Simulation summary

When K3 Na1 Se8 Sn3 (P4/nbm, no. 125) is calculated with MS2, the E_f is -0.83 eV per atom.
In experiments on BaTiSi3O9 (P-6c2), a = 6.61, c = 9.73 Å. When benitoite (BaTiSi₃O₉) is calculated with AM05, the unit cell dimension a is 6.654 angstrom and the cell length c is 9.835 angstrom.
When ThC2 (C2/c) is measured, the formation enthalpy is -122.2 kJ/mol (monoclinic, 298 K). We ran optB86b-vdW on alpha-ThC₂ and found that its E_f is -0.34 eV per atom.
Experiment gives Cs2 I6 Te1 (Fm-3m) an optical gap of 1.59 eV (UV-vis reflectance). We ran HSE06+D3 on Cs2 I6 Te1 (Fm-3m, no. 225) and found that its theoretical band gap is 1.70 eV.
We ran GGA-PBEsol on LaPt (Cmcm) and found that its average volume per atom is 24.3 Å³ per atom.
We ran G0W0@r2SCAN on δ-CsPbI₃ (using the r2SCAN-rVV10 relaxed structure) and found that its theoretical minimum direct band gap is 4.04 eV.
Experimentally, Er2CdS4 (Fd-3m) has a volume of 24.42 Å³/atom (diffraction). When Er₂CdS₄ spinel is calculated with GGA-PBE, the average volume per atom is 25.2 Å³ per atom.
Experimentally, KCuF3 (I4/mcm) has a volume of 13.48 Å³/atom (diffraction). When perovskite KCuF3 (I4/mcm) is calculated with r²SCAN, the average volume per atom is 13.3 Å³ per atom.
Experiment gives LaAl2 (Fd-3m) a C11 of 144 GPa. We ran HSE on cubic Laves phase LaAl₂ and found that its G_iso is 49.4 GPa, its E (polycrystalline average) is 120 GPa, its Poisson coefficient ν in the isotropic approximation is 0.217, its elastic stiffness c11 is 151 GPa, its elastic stiffness c12 is 30.8 GPa and its elastic stiffness c13 is 30.8 GPa.
When T′-phase Nd₂CuO₄ is calculated with r²SCAN (remark: 4f levels left out), the theoretical band gap is 0.25 eV.
In the lab, BaI2 (Pnma) shows a volume of 42.18 Å³/atom (diffraction). We ran r²SCAN on orthorhombic BaI2 (Pnma) and found that its average volume per atom is 43.2 Å³ per atom.
When A15 Ti₃Ir is calculated with r²SCAN, the spin contribution to the Ti magnetic moment is 0.34 μB.
Experiment gives TiNi3 (P63/mmc) a = 5.093, c = 8.32 Å (DO24). When η-TiNi3 (P63/mmc) is calculated with GGA-PBE, the unit cell dimension a is 5.107 angstrom.
Experiment gives TmAs (Fm-3m) a formation enthalpy of -72.8 kcal/mol (NaCl structure). We ran optB86b-vdW on rock-salt TmAs and found that its E_f is -1.57 eV per atom.
In the lab, LaFe4Sb12 (Im-3) shows a = 9.148 Å (polycrystal, powder X-ray diffraction). When filled skutterudite LaFe₄Sb₁₂ is calculated with optB88-vdW, the unit cell dimension a is 9.207 angstrom.
In experiments on I4 S1 Tl6 (P4/mnc), the formation enthalpy is -595.1 kJ/mol (298 K, EMF). We ran HSE on I4 S1 Tl6 (P4/mnc, no. 128) and found that its E_f is -0.66 eV per atom.